Calculated properties

formula, space group, system, functional, remark, result, experiment
AgCeCu2, P63/mmc, -, DFT-PBEsol, -, maximum atom-resolved spin moment 0.455 μB, -
Mn3WO6, R-3, "-1.5% uniaxial strain along [11-20], other dimensions held", DFT-r2SCAN, not the ground state, maximum atom-resolved spin moment 4.484 μB; E(ε) − E(0) 2.202 meV/atom; σ_uniaxial (tensile > 0) -3.588 GPa, "unstrained Mn3WO6 (Ni3TeO6-type, R3): ordered moment 4.4 μB (for Mn, 5 K, neutron powder diffraction)"
KRuBi2O6, "R3, #146", -, DFT-HSE06, -, maximum atom-resolved spin moment 2.054 μB, -
Cs5CoSO2, P4/mmm, -, PBE0-1/3, -, maximum atom-resolved spin moment 1.959 μB, -
Cd3MnS3Se, Amm2, +2% biaxial strain in the (001) plane, MS1, -, maximum atom-resolved spin moment 4.428 μB, -
CoNi3Al2, "Pmmm, #47", up-up-down spin configuration, AM05, -, maximum atom-resolved spin moment 1.500 μB; ΔE with respect to the parallel-spin start -3.788 meV per Co atom, -
Eu3HgSTe3, R3m, +2% biaxial strain in the (11-20) plane, DFT-HSE06, -, maximum atom-resolved spin moment 6.964 μB, -
Ba2FeF6, I4/mmm, spins ferromagnetic, r2SCAN-L, -, maximum atom-resolved spin moment 3.636 μB, "Ba2FeF6 (I4/mmm): ordered moment 3.46 μB (for Fe, 4.2 K)"
H4MnAs3NS6, "R3, #146", -, r2SCAN0, -, maximum atom-resolved spin moment 4.601 μB, -
Na2Mn3Cl8, R-3m, spins 120° order, optB86b-vdW+U, -, maximum atom-resolved spin moment 4.602 μB; relative total energy (ferromagnetic start = 0) -1.013 meV per Mn atom, -
GdScO3, "P6_3/mmc, #194", -, mTASK, -, maximum atom-resolved spin moment 6.763 μB, -
cubic double perovskite Ba2GdNbO6, -, -, DFT-r2SCAN, -, maximum atom-resolved spin moment 6.739 μB, -
BeMn3Te4, P-4m2, -, B1WC, -, maximum atom-resolved spin moment 4.393 μB, -
NiTiO3, "R32, #155", -, DFT-r2SCAN, not the ground state, maximum atom-resolved spin moment 1.630 μB, "NiTiO3 (R-3): ordered moment 2.3 μB (for Ni, neutron diffraction)"
Cs2LiTiCl6, "P-3m1, #164", -, PBEsol0, -, maximum atom-resolved spin moment 0.865 μB, -
Li3PuO4, I4/mmm, -, TM, -, maximum atom-resolved spin moment 3.282 μB, -
MnI3, "P6_3/mcm, #193", ferromagnetic alignment, DFT (LDA), -, maximum atom-resolved spin moment 3.640 μB, -
MnGe7SeTe7, Cm, -, PBEsol0, -, maximum atom-resolved spin moment 4.475 μB, -
Ce2AsCl2I, "P4mm, #99", "under uniaxial strain of +3% in the [001] direction, other dimensions fixed", DFT-PBEsol, -, maximum atom-resolved spin moment 0.946 μB; E(ε) − E(0) 7.024 meV/atom; σ_uniaxial (tensile > 0) 3.001 GPa; average DOS within approximately ±0.2 eV of the Fermi level 2.813 states/eV per atom; spin polarisation near the Fermi level 96.49 %, -
MnSe, P63/mmc, on the lattice of MnTe, DFT (LDA), -, maximum atom-resolved spin moment 4.040 μB, -
CoB2SnO6, "R-3, #148", -, HLE16, -, maximum atom-resolved spin moment 2.655 μB, -
Zn2MnWO6, P21/c, -, DFT-HSE06, -, maximum atom-resolved spin moment 4.515 μB, -
C10H14FeN4O12, "P-1, #2", P = 8 GPa, PBEsol+SOC, -, maximum atom-resolved spin moment 3.674 μB; maximum absolute m_orb over all atomic sites 0.088 μB, -
Pr2Zr2O5S2, "I4/mmm, #139", (001) in-plane biaxial strain of +1.5%, DFT-PBEsol, -, maximum atom-resolved spin moment 1.906 μB; E(ε) − E(0) 4.508 meV/atom; mean in-plane stress σ_∥ (positive = tensile) 2.967 GPa, -
PbFCl-type NdSF, -, -, DFT-r2SCAN, -, maximum atom-resolved spin moment 2.711 μB; median photon energy of the optical transitions 6.435 eV, -
H4NiO2I2, "Pmna, #53", P = 2.5 GPa, revM06, -, maximum atom-resolved spin moment 1.657 μB; median photon energy of the optical transitions 11.17 eV, -
CsNpAgS3, "Cmcm, #63", (001) in-plane biaxial strain of +1.2%, DFT-HSE06, -, maximum atom-resolved spin moment 2.935 μB, -
NbAu6Ni, "P4/mmm, #123", -, vdW-DF2, "doubtful: a missing or small moment may come from starting with too little spin, or none", maximum atom-resolved spin moment 0.000 μB, -
CsVCl3, "P6_3/mmc, #194", "+1.5% biaxial strain in (0001), no Poisson relaxation", DFT-HSE06, "doubtful: the run may have ended in a false, metastable or unconverged electronic or spin state", maximum atom-resolved spin moment 2.096 μB, "unstrained CsVCl3 (P63/mmc): ordered moment 1.97 μB (for V, neutron diffraction)"
RaMnSO6, "P312, #149", P = 6 GPa, DFT-r2SCAN, -, maximum atom-resolved spin moment 2.768 μB, -
CrPtF6, "P-1, #2", ↑↓↑↓ spin stacking of (100) planes, HISS, -, maximum atom-resolved spin moment 2.561 μB, -
murdochite-type Mg6MnO8, -, uniaxial strain ε = +1% along [001], PBEsol+SOC, -, maximum atom-resolved spin moment 2.748 μB; maximum absolute m_orb over all atomic sites 0.016 μB, -